{"compound": "RbZn₄P₂As", "space_group": "P4/mmm", "method": "DD-r²SCANH", "calculated E_gap [eV]": 1.11}
{"compound": "Sc₄In₂AlN₇ (scandium indium aluminum nitride)", "space_group": "R3m", "method": "DFT (LDA)", "remark": "doubtful: it includes the strain energy of another functional's geometry", "E_form [eV/atom]": -1.54}
{"compound": "Sr₄SSe₃", "space_group": "Pmmm", "method": "MACE-MPA-0 (machine-learned potential)", "volume per atom [Å³ per atom]": 30.4}
{"compound": "intermetallic Mg₂Y₂LuIn", "space_group": "P3̄m1", "system": "+1.5% biaxial (0001) strain at constant perpendicular cell length", "method": "PET-OMAD-S (machine-learned potential)", "min. optical phonon freq. at Γ (imag. as negative) [cm^-1]": 65.16}
{"compound": "Na₂Ga₂O₂SSe", "space_group": "Pm", "system": "ε_biax = +1% in the (001) plane", "method": "DFT-r2SCAN", "volume per atom [Å³ per atom]": 19.3}
{"compound": "intermetallic CrNi₅", "space_group": "Cmmm", "method": "DFT-PBEsol", "E_form [eV/atom]": -0.01}
{"compound": "L21 HfNi₂Sn", "method": "GAM", "volume per atom [Å³ per atom]": 15.5, "observed": "volume = 15.19 Å³/atom (diffraction)"}
{"compound": "Y4In3GaSe2", "space_group": "Pm", "method": "PET-OMAD-S (machine-learned potential)", "incompressibility [GPa]": 68}
{"compound": "InN (indium mononitride)", "system": "-4.5% biaxial (101̄0) strain at constant perpendicular cell length", "method": "DFT-PBEsol", "strain-induced change in total energy [meV atom⁻¹]": 66.12, "mean in-plane normal stress in the tension-positive convention [GPa]": -16.49}
{"compound": "Si₂CGe", "space_group": "P3m1", "system": "ε_biax = +0.8% in the (0001) plane", "method": "PET-OMat-S (machine-learned potential)", "strain-induced change in total energy [meV atom⁻¹]": 0.915, "mean in-plane normal stress in the tension-positive convention [GPa]": 1.204}
{"compound": "CdZnS₂ (cadmium zinc sulfide)", "space_group": "P3m1", "system": "ε_biax = +2% in the (0001) plane", "method": "DFT-PBEsol", "min. optical phonon freq. at Γ (imag. as negative) [cm^-1]": 53.46, "⟨ε∞⟩": 6.219, "direction-averaged n(0)": 2.494}
{"compound": "AuAgCl₆ (gold silver chloride)", "space_group": "P312", "method": "r²SCAN+SOC", "remark": "doubtful: the gap is so narrow that the bands may be inverted", "direction-averaged hole mass mh (harmonic mean) [mₑ]": 0.884}
{"compound": "Mg₂SnGeAs₄", "space_group": "I4̄", "method": "DFT-HSE06", "E_form [eV/atom]": -0.38}
{"compound": "Zr2CuP", "space_group": "Amm2", "method": "DFT-PBEsol", "E_form [eV/atom]": -0.92}
{"compound": "hexagonal lanthanum sesquioxide", "system": "+3.6% shear deformation between [0001] and [112̄0]", "method": "DFT-PBEsol", "strain-induced change in total energy [meV atom⁻¹]": 4.178, "shearing stress [GPa]": 2.333}
{"compound": "CO₂ (carbon dioxide)", "space_group": "R3̄m", "system": "external pressure of 6 GPa", "method": "QSGW", "calculated minimum direct band gap [eV]": 13.21}
{"compound": "Ta3Zr3CN2", "space_group": "P3m1", "method": "BLYP", "DOS near EF (about ±0.2 eV) [states/eV per atom]": 0.599}
{"compound": "NbMo₂Si₆ (niobium molybdenum silicide)", "space_group": "C222", "system": "ε_biax = +2% in the (001) plane", "method": "SevenNet-0 (machine-learned potential)", "remark": "without LO-TO splitting", "highest Γ-point phonon frequency [cm^-1]": 392}
{"compound": "intermetallic Zr₅TaIr₂", "space_group": "P4̄m2", "system": "keeping the Ti₅TaIr₂ lattice", "method": "DFT-r2SCAN", "resistivity ρ at 300 K [micro-ohm cm]": 37.3}
{"compound": "InAl₄P₅ (indium aluminum phosphide)", "space_group": "R3m", "method": "BLYP+D3(BJ)", "volume per atom [Å³ per atom]": 21.5}
{"compound": "intermetallic CsK₃Au₂Bi₂", "space_group": "Pm", "method": "DFT-r2SCAN", "volume per atom [Å³ per atom]": 37.9}
{"compound": "intermetallic RuIr₃", "space_group": "I4/mmm", "method": "DFT-r2SCAN", "resistivity ρ at 300 K [micro-ohm cm]": 5.8}
{"compound": "intermetallic TaAu₂Cu", "space_group": "P4mm", "method": "DFT-PBEsol", "min. optical phonon freq. at Γ (imag. as negative) [cm^-1]": 67.91, "phonon contribution to the basal-plane electrical resistivity at room temperature [micro-ohm cm]": 13.52, "ρc (phonon-limited, 300 K) [micro-ohm cm]": 27.92, "λe-ph": 0.463, "mean free path of electrons at room temperature [nm]": 6.324}
{"compound": "RbInSnBr6", "space_group": "P312", "method": "r²SCAN+SOC", "E_form [eV/atom]": -1.29}